Simulation summary

Compound, Symmetry, Case, Theory, Remark, Result, experimental value
YNiAl, P-62m, -, WC, -, electronic density of states near the Fermi level (within about 0.2 eV) 0.755 states/eV per atom, -
tetragonal zirconium oxysulfide, P4/nmm, -3% uniaxial deformation along [110], PBEsol, -, lattice parameter a 3.529 angstrom; c 6.386 angstrom; D_calc 5.821 g/cm³; avg. NN distance rNN 2.343 angstrom; d_min(O–first shell) 2.167 angstrom; longest center-to-vertex distance in the O coordination polyhedron 2.167 angstrom, "unstrained ZrOS (cubic, P213): density 4.87 g/cm³"
spinel zinc indate, Fd-3m, -, PBEsol, -, calculated Eg 1.29 eV, -
Ga2B2N3P, Pmm2, at 2 GPa, rev-vdW-DF2, -, calculated Eg 1.61 eV, -
Mg3Zn5O8, Pm, +1% uniaxial strain along [001], PET-OMAD-S+D3(BJ) (machine-learned potential), -, mean atomic volume 11.6 Å³ per atom, -
LaCoAl4, Pmma, "-2.4% [001] uniaxial strain, lateral dimensions fixed", CHGNet 0.3.0 (machine-learned potential), -, "E_strain 2.420 meV atom⁻¹; σ (uniaxial, tension positive) -1.866 GPa", -
half-Heusler titanium cobalt antimonide, F-43m, +2.4% isotropic strain within the (111) plane, GW (G₀W₀@PBE), -, calculated lowest direct band-gap energy E_dir 1.889 eV, -
HfSSe, P3m1, -2.4% biaxial strain in the (0001) plane, PBE+D3(BJ), -, lowest optical phonon frequency at Γ (imaginary shown as negative) 109.0 cm^-1, -
PtNiTe2, R3m, "+2.25% (0001) biaxial strain, out-of-plane dimension fixed", optB88-vdW, -, electronic density of states near the Fermi level (within about 0.2 eV) 0.568 states/eV per atom; mean Fermi velocity ⟨vF⟩ 6.071 10⁵ m/s; E_strain 12.35 meV atom⁻¹; mean in-plane stress σ∥ (positive = tensile) 3.886 GPa, -
Sb3AsSe3, R3m, +1.2% uniaxial deformation along [1-100], PBE+D3(BJ), -, mean atomic volume 28.8 Å³ per atom, -
beta-quartz silicon dioxide, -, -, HSE06@PBE, -, calculated lowest direct band-gap energy E_dir 7.684 eV, "SiO2 (P42/mnm): optical gap 8.75 eV (single crystal, 290 K, optical absorption threshold)"
zirconium orthosilicate, I41/amd, +1.5% uniaxial deformation along [001], PBE, -, calculated lowest direct band-gap energy E_dir 5.043 eV, -
HfZrN2, P-6m2, P-6m2 order with 50% unlike pairs, LDA, doubtful: it includes the strain energy of another functional's geometry, relative energy vs. the P-6m2 ordering with 17% heteroatomic pairs -1.671 meV atom⁻¹, -
NaTl-type LiGa, -, cell parameters taken from LiAl, PBEsol, -, avg. NN distance rNN 2.733 angstrom; avg. NN distance at the Ga site (8 neighbors) 2.733 angstrom, -
PbTa4C4Sn, P3m1, -, LDA, -, electronic density of states near the Fermi level (within about 0.2 eV) 0.233 states/eV per atom, -
Ta2NbN3, Ima2, -, WC, -, electronic density of states near the Fermi level (within about 0.4 eV) 0.120 states/eV per atom, -